{"compound": "YRuF₆", "space_group": "R3̄, no. 148", "method": "DFT (r2SCAN)", "gap slope with pressure [meV/GPa]": 13.7, "computed gap slope with log volume [eV]": -0.11, "computed least direct gap slope with log volume [eV]": 0.13, "log moment slope with log volume": 0.02, "hydrostatic bulk modulus [GPa]": 8.1}
{"compound": "gadolinium orthoborate", "space_group": "C2/c, no. 15", "experimental value": "GdBO3 (monoclinic pseudo-vaterite, C2/c): bulk modulus = 170 GPa (nanostructure, 300 K, synchrotron powder XRD in diamond anvil cell)", "method": "DFT (r2SCAN)", "gap slope with pressure [meV/GPa]": 32.0, "computed gap slope with log volume [eV]": -5.40, "computed least direct gap slope with log volume [eV]": -5.55, "log moment slope with log volume": 0.02, "hydrostatic bulk modulus [GPa]": 169}
{"compound": "C₁₈H₂₈N₄O₂S₂Si", "space_group": "P1̄, no. 2", "method": "r2SCAN+rVV10", "gap slope with pressure [meV/GPa]": -74.7, "computed gap slope with log volume [eV]": 0.86, "computed least direct gap slope with log volume [eV]": 0.82, "hydrostatic bulk modulus [GPa]": 11.5}
{"compound": "BaSrLa4O8", "space_group": "Pmc21", "method": "DFT (r2SCAN)", "gap slope with pressure [meV/GPa]": -34.1, "computed gap slope with log volume [eV]": 2.40, "computed least direct gap slope with log volume [eV]": 2.30, "hydrostatic bulk modulus [GPa]": 70.2}